V$_2$Ga$_3$ (space group P4/m, #83) | r2SCAN | volume: 14 Å³/atom
Ir$_4$PtB$_2$ (space group R-3m, #166) | r2SCAN | volume: 12 Å³/atom
Zr$_5$Ir$_5$Bi$_3$Sb$_2$ (space group Imm2, #44) | r2SCAN+D4 | volume: 22 Å³/atom
α-HIO$_3$ | r2SCAN+D4 | volume: 12 Å³/atom; vs experimental value: volume 12.59 Å³/atom (diffraction)
Ag$_2$SmO$_4$ (space group I4$_1$/a, #88) | PBE | volume: 13 Å³/atom
ordered K$_{0.5}$Na$_{0.5}$ZnSb (space group P-3m1, #164) | r2SCAN | volume: 28 Å³/atom
NH$_3$Cl$_2$ (space group R3m, #160) | r2SCAN+D4 | volume: 12 Å³/atom
FeReO$_4$ (space group I4$_1$md, #109) | r2SCAN+U | volume: 11 Å³/atom
ordered K$_{0.5}$Na$_{0.5}$MgF$_3$ (space group Fm-3m, #225) | HSE06 | volume: 12 Å³/atom
LiMgF3 (space group R3c) | PBE | volume: 10 Å³/atom
Sc$_3$TiCo$_2$ (space group Fd-3m, #227) | r2SCAN | volume: 17 Å³/atom
KTiSi$_2$O$_6$ (space group C2/c, #15) | r2SCAN+U | volume: 12 Å³/atom
Gd2Ag2Cd (space group P4/mbm) | r2SCAN | volume: 24 Å³/atom
LiPaO$_3$ (space group R-3, #148) | r2SCAN | volume: 14 Å³/atom
Na$_4$MgGe$_2$Se$_6$ (space group C2, #5) | r2SCAN | volume: 24 Å³/atom
B$_4$C (space group Cm, #8) | PBE | volume: 7 Å³/atom